1. MgAl₂GeO₆ (R3, No. 146): TASK theoretical E_gap 6.4 eV
2. MnCo₂Pt (P4/mmm, No. 123): mBEEF density of states N(E) averaged over approximately EF ± 0.2 eV 0.466 states/eV per atom, Fermi-surface average of vF 5.317 10⁵ m/s, DOS spin polarization near EF -29.89 %, largest atomic spin magnetic moment 3.846 μB
3. Zr₂CoSi₂ (C2/m, No. 12), -3% uniaxial strain along [100]: HSE06 lowest zone-center optical phonon frequency (negative if imaginary) 133.2 1/cm
4. SrSi2-type BaSi₂, +1% uniaxial strain along [001]: vdW-DF3-opt2 (remark: without LO-TO splitting) ω_max(Γ) 354 1/cm [experiment: BaSi2 (orthorhombic, Pnma): highest zone-centre phonon 486 cm⁻¹ (film, Raman microscopy)]